formula, space group, case, method, remark, result, measured
iron(II) iodide, -, ultrathin sheet, HSE06, -, net magnetization 1.33 μB per atom, -
beryllium, P6_3/mmc, -, WC, -, softest optical mode frequency at q = 0 (negative if unstable) 470.8 cm^-1, -
Bi2SbTe3, P-3m1, -, PET-OMat-S (machine-learned potential), doubtful: it relaxed to a cell whose proportions differ from the given one's by over 8%, E_form -0.04 eV atom⁻¹, -
LuTlAsCl, -, ultrathin sheet, PBE0@PBE, doubtful, CBM depth below vacuum 2.43 eV, -
MgZn2O3, P3m1, P = 4 GPa, GW (G0W0@PBE), -, theoretical electronic band gap 2.80 eV, "MgZn2O3 (alloy, P63mc): band gap 3.99 eV (film, optical transmission)"
Co2V4Si5, Ibam, -, PBE, -, E_form -0.51 eV atom⁻¹, -
MgSn3O4, P4mm, -, PBE+D3(BJ), -, volume 17.3 Å3/atom, -
gallium oxide, P-3m1, -, PBE, -, volumetric mass density 5.301 g cm⁻³; average nearest-neighbor distance 1.969 Å; a-axis lattice constant 3.031 Å; average nearest-neighbor distance at the 7-coordinate Ga site 2.212 Å, "Ga2O3 (α, corundum, R-3c): density 6.4666 g/cm³"
Pb3ZnS2Se2, P3m1, -, RPBE, -, theoretical electronic band gap 0.95 eV, -
ordered Hf0.5Ti0.5O2, Pmc2_1, biaxially strained by -1.5% in the (100) plane, r²SCAN, -, theoretical minimum direct energy gap 3.495 eV, -
Nb2Se3, P2_1/m, +2.4% [100] uniaxial strain, PBE, -, DOS within ~0.2 eV of EF 0.478 states/eV per atom; E_strain 2.672 meV/atom; uniaxial stress (tension positive) 1.641 GPa, -
BaHfO2F2, R3m, -, WC, -, volume 14.3 Å3/atom, -
ordered Si0.5Sn0.5, C2/c, -, PET-OMAD-S (machine-learned potential), -, volume 26.5 Å3/atom, -
La3YO6, Pm, -1.5% biaxial strain in the (001) plane, BLYP, -, volume 16.6 Å3/atom, -
TiMoS2Te2, P-6m2, "(0001)-plane biaxial strain: +1.5%, cell clamped out of plane", rev-vdW-DF2, -, average nearest-neighbor distance 2.612 Å; shortest Te nearest-neighbour distance 2.767 Å; maximum distance from Te to its first-shell neighbors 2.767 Å, -
beta-germanium nitride, -, -, MACE-MPA-0+D3(BJ) (machine-learned potential), -, volume 12.5 Å3/atom, -
TiNbAlC, P-6m2, biaxially strained by -1% in the (0001) plane, PBEsol, -, volume 13.7 Å3/atom, -
Sc5Al2N7, R-3m, -, PET-MAD-S 1.6 (machine-learned potential), -, E_form -1.97 eV atom⁻¹, -
ordered Hf0.25Zr0.75O2, P-4m2, -2% [110] uniaxial strain, PBEsol, -, a-axis lattice constant 3.553 Å; unit cell dimension c 10.38 Å; volumetric mass density 7.353 g cm⁻³; average nearest-neighbor distance 2.064 Å; shortest O nearest-neighbour distance 2.059 Å; maximum distance from O to its first-shell neighbors 2.066 Å, -
CaGa2P2, P6_3/mmc, biaxially strained by +0.8% in the (0001) plane, CHGNet 0.3.0 (machine-learned potential), -, "E_strain 0.657 meV/atom; average in-plane normal stress (+ tensile, − compressive) 0.583 GPa", -
cadmium gallate, I-4, -, HSE06@PBE, -, theoretical minimum direct energy gap 3.438 eV, "CdGa2O4 (Fd-3m): band gap 3.5 eV (powder, diffuse reflectance)"
WMoC, P3m1, -4.5% [1-100] uniaxial strain, LDA, -, DOS within ~0.2 eV of EF 0.499 states/eV per atom; avg. Fermi velocity vF 6.569 10⁵ m/s, -
NiAs-type titanium arsenide, -, biaxially strained by +0.8% in the (0001) plane, PET-MAD-S 1.6 (machine-learned potential), -, softest optical mode frequency at q = 0 (negative if unstable) 186.6 cm^-1, -
MgCd2Te3, P3m1, -1.2% uniaxial strain along [11-20], PBEsol, -, volume 33.8 Å3/atom, -
ErCoSb2, Cmcm, -, PBE, -, volume 21.8 Å3/atom, -
lithium aluminate, P4_12_12, biaxially strained by -0.5% in the (001) plane, rigid-ion Morse (force field), -, "E_strain 0.162 meV/atom; average in-plane normal stress (+ tensile, − compressive) -0.517 GPa", -
TaMnMoP3, R3, on the lattice of TaWMoP3, PBE, -, mean ρ0 × λ over crystal directions 18.04 10⁻¹⁶ Ω m²; resistivity–mean free path product in the basal plane 19.91 10⁻¹⁶ Ω m²; ρλ product along [001] 15.18 10⁻¹⁶ Ω m², -
silicon carbide, Imm2, -, GFN1-xTB (tight binding), -, DOS within ~0.2 eV of EF 0.327 states/eV per atom, -
NaAgSc2Te2Se2, P4/mmm, +5.4% [110]/[001] shear strain, PBE, -, DOS within ~0.2 eV of EF 0.266 states/eV per atom; E_strain 4.261 meV/atom; shear stress τ 1.042 GPa, -
Sc2PbZrO6, Pmn2_1, +3% [100] uniaxial strain, PBE, -, a-axis lattice constant 8.224 Å; unit-cell parameter b 5.792 Å; unit cell dimension c 5.464 Å; volumetric mass density 6.180 g cm⁻³; average nearest-neighbor distance 2.130 Å; shortest O nearest-neighbour distance 2.058 Å, -
CoNiBr4, -, "ultrathin sheet, strained +0.75% along both in-plane axes", WC, -, net magnetization 0.83 μB per atom, -
kesterite CZTS, -, -, revPBE, -, volume 21.0 Å3/atom, "volume 20.02 Å³/atom (293 K, diffraction)"